Cs1 I6 Mn1 Sc1 in P312, #149 (-1.5% biaxial strain in the (0001) plane) was studied in GGA-PBEsol, where its volume equals 44.4 A^3/atom. Within GAM, Cu2AlGaO4 in R-3m is found to have a conduction-band effective mass of 0.48 m0. In experiments on SrRuO3 (Pnma), the volume is 12.08 Å³/atom (diffraction). orthorhombic SrRuO3 was studied in r²SCAN, where its volume equals 12.1 A^3/atom. Within EV93, C16H11IO in P1, #1 (at 1 GPa) (remark: doubtful) is found to have a harmonic mean of the directional hole effective masses of 2.651 m0. C5H8F4N2O in C2/c, #15 (+1.5% biaxial strain in the (001) plane) was studied in r2SCAN+rVV10 (remark: doubtful), where its harmonic mean of the directional hole effective masses equals 8.094 m0. Experiment gives C8H10N2 (P21/c) a volume of 9.35 Å³/atom (295 K, diffraction). Within rVV10, C8H10N2 in P21/c, #14 is found to have a volume of 8.6 A^3/atom. Au3 In3 Pd2 in P-62m, #189 was studied in MACE-MPA-0 (machine-learned potential) (remark: without LO-TO splitting), where its maximum zone-center phonon frequency (no LO-TO splitting) equals 158 1/cm. Pt4Zn3Al in I4/mmm was studied in GGA-PBEsol, where its formation energy from the elements equals -0.70 eV atom⁻¹. Within HSE06, Hf1 Nb1 Sn1 Ti1 in P4mm, #99 is found to have a min. optical phonon freq. at Γ (imag. as negative) of 123.7 1/cm. Within LDA+SOC, NiAs-type CrS in P63/mmc (on the lattice of NbS) is found to have a net magnetic moment μ of 1.31 μ_B/atom. Within PET-OMat-S (machine-learned potential), C4 N4 Pd1 Zn1 in P42/mcm, #132 (at 3 GPa) is found to have a volume of 17.3 A^3/atom. C1 Ga2 Ge1 V4 in P-3m1, #164 was studied in GGA-PBEsol, where its formation energy from the elements equals -0.34 eV atom⁻¹. N1 Ta1 Ti1 in P4/nmm, #129 was studied in optB88-vdW (remark: doubtful: it includes the strain energy of another functional's geometry), where its formation energy from the elements equals -1.06 eV atom⁻¹. Within rev-vdW-DF2, Ca1 Ge2 P2 in R-3m, #166 is found to have a N(E) within ~0.2 eV of E_F of 0.073 states/eV per atom. Ag1 Al6 Co5 in Cmmm, #65 was studied in GGA-PBEsol, where its reflectance R at λ = 589 nm equals 44.65 %, its n at 589 nm equals 2.365, its imaginary part of the refractive index at 589 nm equals 2.402, its n at 193 nm equals 1.905 and its imaginary part of the refractive index at 193 nm equals 2.491. Within HSE06, Cd4 Hg1 Se5 Te1 Zn1 in Cm, #8 (+1.5% uniaxial strain along [001]) is found to have a longest Hg–X distance (X = first-shell neighbor) of 2.785 Å and an average Poisson strain of -0.547 %. Within r²SCAN, Pt3Ge in I4/mcm (remark: doubtful: the average over energy may be far from the value at the Fermi level itself, and can even change the other way) is found to have a N(E) within ~0.2 eV of E_F of 0.239 states/eV per atom. Within HSE06, In4SiS3 in Pmmm is found to have a N(E) within ~0.4 eV of E_F of 0.250 states/eV per atom. Au1 Pb1 Y1 in P63/mmc, #194 was studied in HSE12s+SOC (remark: without LO-TO splitting), where its maximum zone-center phonon frequency (no LO-TO splitting) equals 176 1/cm. Within r2SCAN+D3(BJ), C6H4N2O in P21/c, #14 is found to have a harmonic mean of the directional hole effective masses of 4.237 m0. orthorhombic LaTaO4 was studied in optPBE-vdW, where its theoretical electronic band gap equals 3.41 eV. Within r2SCAN+D3(BJ), Be1 Cl6 Ge1 K1 Na1 in R3, #146 (+1% biaxial strain in the (0001) plane) is found to have a theoretical minimum direct energy gap of 4.757 eV. Within r²SCAN, AuAlTe2 in I-42d is found to have a harmonic mean of the directional hole effective masses of 0.180 m0, a Voigt–Reuss–Hill shear modulus of 20.82 GPa, a Young's modulus (Voigt–Reuss–Hill average) of 55.55 GPa, a single-crystal elastic constant C11 of 73.91 GPa and a single-crystal elastic constant C12 of 46.40 GPa. Within r2SCAN0, As3 H4 Mn1 N1 S6 in R3, #146 (+0.75% biaxial strain in the (0001) plane) is found to have a largest single-site spin moment (m_max) of 4.606 μ_B.